| formula | symmetry | case | functional | remark | result | observed |
|---|---|---|---|---|---|---|
| B2 AgMg | Pm-3m, #221 | - | PBEsol | - | electronic density of states near the Fermi level (within about 0.2 eV) 0.274 states/eV per atom; ⟨vF⟩ 13.28 10⁵ m/s; Hill-averaged shear modulus GH 30.48 GPa; Young's modulus (Voigt–Reuss–Hill average) 80.40 GPa; C11 89.57 GPa; C12 66.18 GPa | C11 85.35 GPa (beta', single crystal, 200 K), C12 56.35 GPa (single crystal, 300 K, ultrasonic pulse-echo) |
| intermetallic CuAl | P4/mmm, #123 | - | PBE | - | electronic density of states near the Fermi level (within about 0.2 eV) 0.313 states/eV per atom; ⟨vF⟩ 9.536 10⁵ m/s; Drude plasma energy ħω_p averaged over directions 8.213 eV; basal-plane Drude plasma energy ħω_p 7.649 eV; Drude plasma energy ħω_p along the c axis 9.237 eV; orientation-averaged ρλ product 8.070 10⁻¹⁶ Ω m² | - |
| InS₂Tl-III | - | - | GW (G₀W₀@PBE) | - | calculated Eg 0.58 eV | InS2Tl (monoclinic layered, C2/c): band gap 2.23 eV (300 K, optical measurements) |
| tetragonal CsAuBr3 perovskite | I4/mmm | - | PBEsol | - | K0 17 GPa | - |
| intermetallic AuCu₂In | P-3m1, #164 | - | AM05 | doubtful | electronic density of states near the Fermi level (within about 0.2 eV) 0.377 states/eV per atom; ⟨vF⟩ 7.482 10⁵ m/s | - |
| tungsten hafnium carbide (WHfC₂) | P-6m2, #187 | - | PBEsol | - | calculated density 14.12 g/cm^3; average nearest-neighbor distance 2.227 angstrom; unit-cell parameter a 3.022 angstrom; lattice parameter c 5.743 angstrom; avg. NN distance at the Hf site (6 neighbors) 2.330 angstrom | - |
| Ge₂Sn | I4₁/amd, #141 | - | PET-OMAD-S (machine-learned potential) | without LO-TO splitting | ω_max(Γ) 244 cm⁻¹ | - |
| BAlP2 | P-4m2 | - | PBEsol | without LO-TO splitting | ω_max(Γ) 666 cm⁻¹ | - |
| ordered Sn₀.₅Si₀.₅O₂ | I-4, #82 | -3.6% uniaxial strain along [001], other dimensions held | r2SCAN | - | CBM effective mass 0.58 m_e | - |
| c-BN | - | - | r2SCAN | - | V/N 5.9 Å³ per atom | volume 5.91 Å³/atom (diffraction) |
| BeZnSe2 | R3m | +1.5% biaxial strain in the (0001) plane | WC | - | V/N 20.1 Å³ per atom | - |
| hexagonal Li₃P | - | - | PBE+D3 | - | CBM effective mass 0.30 m_e | - |
| intermetallic LiRuAl₂ | Fm-3m, #225 | - | LDA | - | K0 139 GPa | - |
| CsCl-type AlCo | - | - | PBEsol | without LO-TO splitting | ω_max(Γ) 343 cm⁻¹ | - |
| tetragonal CsO2 | I4/mmm | +3% biaxial strain in the (110) plane, other dimensions held | r2SCAN+SOC | - | calculated Eg 0.00 eV | - |
| antifluorite Li₂Te | Fm-3m, #225 | - | PBEsol | without LO-TO splitting | ω_max(Γ) 305 cm⁻¹ | - |
| intermetallic VSc | Pm-3m, #221 | - | PBE | not the ground state | total magnetic moment per atom 1.68 Bohr magnetons per atom | - |
| B1 BaSe | - | at 2 GPa | rev-vdW-DF2 | - | calculated lowest direct band-gap energy E_dir 2.006 eV | BaSe (NaCl type, Fm-3m) at ambient pressure: smallest direct gap 3.66 eV (single crystal, 2 K, direct gap at X point) |
| LiI | Fm-3m | +0.75% biaxial strain in the (001) plane | LDA | - | mh* (harmonic average over directions) 0.742 m_e; energy relative to the unstrained structure 0.433 meV per atom; ⟨σ∥⟩ (tension positive) 0.392 GPa | - |
| titanium molybdenum carbide (TiMoC) | P3m1, #156 | - | PET-OMat-S (machine-learned potential) | doubtful: the cell is unstable against strain in DFT | K0 210 GPa | - |
| ordered W₀.₅Mo₀.₅ | P4/nmm, #129 | - | PBEsol | - | C33 521.5 GPa; C44 127.3 GPa; polycrystalline Poisson's ratio ν (Hill average) 0.300; longitudinal wave velocity of the polycrystalline aggregate 5.729 km s⁻¹; transverse wave speed cT in a polycrystalline solid 3.063 km s⁻¹; elastic Debye temperature θD 408.3 K | - |
| intermetallic NbRhCoAl | P4mm, #99 | - | MACE-MPA-0 (machine-learned potential) | - | lowest zone-center optical phonon frequency (negative if imaginary) 113.7 cm⁻¹ | - |
| barium aluminum silicide (BaAlSi) | P-6m2, #187 | - | PBEsol | - | elastic Debye temperature θD 344.6 K | - |
| MgHg2Te3 | P3m1 | - | PBEsol | - | C44 10.68 GPa; polycrystalline Poisson's ratio ν (Hill average) 0.356; longitudinal wave velocity of the polycrystalline aggregate 2.935 km s⁻¹; transverse wave speed cT in a polycrystalline solid 1.386 km s⁻¹; elastic Debye temperature θD 143.0 K | - |